Calculated properties

Within HISS, a two-dimensional structure of orthorhombic GaSF (Pnnm) (1 layer) is found to have a computed energy gap of 5.66 eV.

Within rev-vdW-DF2, the (001) surface plane of scheelite-type CaMoO$_4$ (5.7 Å film) is found to have a computed energy gap of 3.62 eV. In experiments on bulk CaMoO4 (I41/a), the band gap is 4.76 eV (single crystal, optical absorption edge).

Within hybrid DFT (HSE06), orthorhombic RuCu$_3$Ni$_5$ (Imm2) (remark: doubtful: the cell isn't fully relaxed) is found to have a computed energy gap of 0.00 eV.

Within DFT (PBEsol), the (0001) surface plane of rhombohedral Y$_2$Pt$_6$Si (R-3m) (5.8 Å film) is found to have a computed energy gap of 0.00 eV.

Within DFT (r2SCAN), a two-dimensional structure of tetragonal Nb$_3$Se$_2$ (I4/mmm) (3 layers) is found to have a computed energy gap of 0.00 eV.

Within hybrid DFT (HSE06), the (110) surface plane of tetragonal HfZr$_4$Zn$_5$ (P4/mmm) (9.3 Å film) is found to have a computed energy gap of 0.00 eV.

monoclinic Ru$_2$AlGa$_3$ (C2) was studied in HSE03, where its computed energy gap equals 0.43 eV.

Within HISS, the (010) surface plane of monoclinic CdHg$_2$Se$_3$ (Cc) (13.0 Å film) is found to have a computed energy gap of 1.46 eV.

Within vdW-DF2, a (10-10)-cut slab of Y$_4$PdZn$_2$Al (about 7 Å thick ({211} on the underlying cubic axes), with Sn for the outermost Al) is found to have a computed energy gap of 0.00 eV.

Within hybrid DFT (HSE06), the (11-20) surface plane of trigonal RbGeVCl$_6$ (P312) (6.5 Å film) is found to have a computed energy gap of 3.10 eV.

The (100) surface plane of orthorhombic In$_2$Sn$_5$ (Immm) (8.5 Å film) was studied in DFT (PBEsol), where its computed energy gap equals 0.00 eV.

The (010) surface plane of monoclinic La$_6$P$_5$S (C2/m) (18.9 Å film) was studied in DFT (r2SCAN), where its computed energy gap equals 0.00 eV.

Within GAM, the (110) surface plane of tetragonal Mg$_3$HfNi$_4$ (P4/mmm) (4.3 Å film) is found to have a computed energy gap of 0.00 eV.

The (100) surface plane of tetragonal CoPtPdNi (I-4m2) (3.8 Å film) was studied in hybrid DFT (HSE06), where its computed energy gap equals 0.00 eV.

Within DFT (LDA), Mn3Ni (P63/mmc) is found to have a computed energy gap of 0.00 eV.

Within HISS, tetragonal HfAsP (P4/nmm) is found to have a computed energy gap of 0.00 eV.

A (10-10)-cut slab of Mg$_5$Cu (about 9 Å thick ({11-20} on the underlying hexagonal axes), with Zn for the outermost Mg) was studied in optB88-vdW, where its computed energy gap equals 0.00 eV.

Within hybrid DFT (HSE06), the (110) surface plane of tetragonal Hf$_3$Zr$_2$CN$_4$ (I4/mmm) (4.5 Å film) is found to have a computed energy gap of 0.00 eV.

Within GAM, the (100) surface plane of tetragonal MgCu$_2$SiSe$_4$ (I-42m) (11.3 Å film) is found to have a computed energy gap of 1.18 eV.

Within mTASK, BiPS (P1) (remark: doubtful: the cells may differ in a second way, such as a distortion that only some of them made, so their differences needn't come from the stated change) is found to have a computed energy gap of 1.05 eV.

monoclinic CoPtIr$_2$Ge$_2$Si$_6$ (Pm) was studied in DFT (PBEsol), where its computed energy gap equals 0.00 eV.

Within r2SCAN+D4+SOC, InTe (R-3m) is found to have a computed energy gap of 0.59 eV. Experiment gives InTe (I4/mcm) a band gap of 0.22 eV (polycrystal, optical absorption).

Within HSE06+D3, monoclinic Bi$_2$Se$_2$S (C2/m) is found to have a computed energy gap of 0.90 eV.

The (110) surface plane of monoclinic Mg$_2$Cr$_2$O$_7$ (C2/m) (4.9 Å film) was studied in PBEsol+DMFT, where its computed energy gap equals 0.00 eV.

tetragonal AlB$_2$N$_2$P (I-4m2) was studied in r2SCAN+D3(BJ)-ATM, where its computed energy gap equals 1.40 eV.

Within hybrid DFT (HSE06), the (10-11) surface plane of ZnGeO$_3$ ilmenite (8.2 Å film) is found to have a computed energy gap of 3.58 eV.

Within HISS, the (010) surface plane of orthorhombic NiBi$_3$ (Pnma) (10.2 Å film) is found to have a computed energy gap of 0.00 eV. Measurements on bulk NiBi3 (Pnma) find a band gap of 0 eV (a metal, no gap).

tetragonal Na$_2$H$_4$InO$_4$Cl (P4/nmm) was studied in PBEsol+D3(BJ), where its computed energy gap equals 3.42 eV.

Within MS0, Mo5S3Se7 (Cm) is found to have a computed energy gap of 1.07 eV.

Within DFT (r2SCAN), the (110) surface plane of cubic BaNiSb (P2$_1$3) (9.7 Å film) is found to have a computed energy gap of 0.00 eV.

The (11-20) surface plane of trigonal RbFeO$_6$I (P312) (7.5 Å film) was studied in r2SCAN+rVV10, where its computed energy gap equals 0.61 eV.

Within HSE12, a two-dimensional structure of monoclinic InGa$_5$Se$_2$S$_4$ (Cm) (2 layers) is found to have a computed energy gap of 2.81 eV.